DFT results

Formula	Space group	System	Theory	Remark	Result	expt.
trigonal GaAl2Sb2As	P3m1, #156	+1% biaxial strain in the (10-10) plane	PET-OMAD-S (machine-learned potential)	-	strain energy Es 1.705 meV atom⁻¹; half-trace of the in-plane stress tensor (compression negative) 1.028 GPa	-
rhombohedral FeCu4	R-3m, #166	-	optB88-vdW	-	theoretical band gap 0.00 eV	-
orthorhombic TiHf2Si6	C222, #21	-	PET-OMAD-S (machine-learned potential)	without LO-TO splitting	maximum zone-center phonon frequency (no LO-TO splitting) 362 cm⁻¹	-
orthorhombic MgZnH3F	Amm2, #38	-	PBEsol	-	formation energy -0.74 eV per atom	-
monoclinic HfMo2N3	C2/m, #12	+1.6% biaxial strain in the (010) plane	PBEsol	-	longest center-to-vertex distance in the Mo coordination polyhedron 2.254 Å; ε⊥ (normal to the (010) plane) -1.190 %	-
tetragonal BaAl4	I4/mmm, #139	-	r2SCAN+D3(BJ)	-	DOS within ~0.2 eV of EF 0.243 states/eV per atom	-
cubic LiMg2Hg	Fm-3m, #225	-	vdW-DF-C09	-	volume per atom 18.4 Å³ per atom	-
hexagonal Mg2Ni	-	+2.4% biaxial strain in the (10-10) plane	revPBE	-	DOS within ~0.4 eV of EF 0.543 states/eV per atom	-
monoclinic ordered Ta0.5Nb0.5Mo	P2/m, #10	+2.4% uniaxial strain along [100]	PBE	-	DOS within ~0.2 eV of EF 0.637 states/eV per atom; Fermi velocity averaged over the Fermi surface 6.241 10⁵ m/s	-
wurtzite AlAs	P63mc, #186	on the lattice of GaAs	PET-MAD-S 1.6+D3(BJ) (machine-learned potential)	-	Voigt–Reuss–Hill shear modulus 40.14 GPa; Young's modulus E in the Hill approximation 101.8 GPa; C11 133.8 GPa; C12 50.93 GPa; C13 34.12 GPa; C33 154.3 GPa	unstrained AlAs (F-43m): shear modulus 42.4 GPa, Young's modulus 116 GPa
orthorhombic CdMnGeO4	Imma, #74	-	PBEsol	-	formation energy -1.39 eV per atom	-
trigonal ordered GaP0.5As0.5	P3m1, #156	-	GW (G0W0 from PBEsol)	-	theoretical band gap 1.52 eV	GaP0.5As0.5 (alloy, F-43m): band gap 2.0 eV (300 K)
1T-PtTe2	-	-	SevenNet-0 (machine-learned potential)	-	formation energy -0.44 eV per atom	formation enthalpy -14 kcal/mol (298 K)
Li2AuGa	F-43m	-	LDA	-	lowest zone-centre optic mode frequency (negative when imaginary) 142.8 cm⁻¹	-
InAgP2O6	C2	-	PBE+D3(BJ)	-	volume per atom 13.1 Å³ per atom	-
tetragonal PdPtNi6	P4/mmm, #123	-	LAK	-	total magnetic moment per atom 0.73 μ_B/atom	-
tetragonal La3Ti2N3O4	I-4m2, #119	-1% uniaxial strain along [110]	PBE	-	volume per atom 13.4 Å³ per atom	-
WMoTe4	-	sheet	r2SCAN+SOC	-	IP 4.69 eV	-
Ru2IrNiAl4	R-3m	-	PET-OMat-S (machine-learned potential)	without LO-TO splitting	maximum zone-center phonon frequency (no LO-TO splitting) 355 cm⁻¹	-
rhombohedral BaAl2HfO6	R32, #155	-	MACE-MPA-0 (machine-learned potential)	-	lowest zone-centre optic mode frequency (negative when imaginary) -230.4 cm⁻¹	-
orthorhombic Ga2AlAs3	Imm2, #44	+1.5% biaxial strain in the (001) plane	r2SCAN	-	longest center-to-vertex distance in the Al coordination polyhedron 2.470 Å; ε⊥ (normal to the (001) plane) -1.349 %	-
tetragonal ordered In0.5Al0.5N	I-42d, #122	-	PBEsol	without LO-TO splitting	maximum zone-center phonon frequency (no LO-TO splitting) 696 cm⁻¹	-
LaNbO4	C2/c	on the lattice of YNbO4	PBE	-	mean NN distance 1.955 Å; mean bond length between the La site and its 8 nearest neighbours 2.410 Å	-
ZrGeO4	I-4m2	+1.5% biaxial strain in the (110) plane	SevenNet-0 (machine-learned potential)	-	strain energy Es 3.632 meV atom⁻¹; half-trace of the in-plane stress tensor (compression negative) 2.966 GPa	-
hexagonal CaCdGe	P-62m, #189	-	LDA	-	D_calc 5.808 g/cm3; mean NN distance 2.822 Å; a 7.140 Å; unit-cell parameter c 4.373 Å; mean bond length between the Ge site and its 9 nearest neighbours 2.926 Å	a = 7.306, c = 4.479 Å (hexagonal P-62m, powder XRD)
orthorhombic BaBiNiO4	Pnma, #62	-	PBE+U	-	total magnetic moment per atom 0.00 μ_B/atom	-
hexagonal MoSSe	P-6m2, #187	-1.5% uniaxial strain along [11-20]	GFN1-xTB (tight binding)	-	me* 0.82 m_e	-
trigonal YScGaN3	P3m1, #156	-3% biaxial strain in the (0001) plane	PBE	-	ε⊥ (normal to the (0001) plane) 1.467 %	-
cubic NbWMo2	Fm-3m, #225	-	SevenNet-0 (machine-learned potential)	-	polycrystalline longitudinal sound velocity 5.135 km s⁻¹; transverse sound velocity vt of the polycrystalline aggregate 1.855 km s⁻¹; Debye temperature ΘD from the average sound velocity 246.5 K	-
orthorhombic tridymite (SiO2)	C2221	+3% uniaxial strain along [010]	non-SCC DFTB (tight binding)	-	strain energy Es 3.290 meV atom⁻¹; uniaxial stress σ (positive in tension) 2.750 GPa	-
NiMn2Zn	P4/mmm	-	MACE-MPA-0 (machine-learned potential)	-	lowest zone-centre optic mode frequency (negative when imaginary) 75.31 cm⁻¹	-
inverse spinel Mg2SnO4	Imma, #74	+1.5% shear strain between [010] and [001]	PBE+D3	doubtful	harmonic mean of the directional hole effective masses 2.422 m_e	-